DFT results

Within r2SCAN0, Al1 Cs1 O2 in I4/mmm is found to have a volume of 18 Å³ per atom. In the lab, Al1 Cs1 O2 (Fd-3m) shows a volume of 16.60 Å³/atom (diffraction). orthorhombic FeSi2 was studied in r2SCAN's bands fitted to HSE06's (with spin-orbit coupling), where its electronic band gap used (HSE06 hybrid functional, spin-orbit effects included) equals 1.60 eV.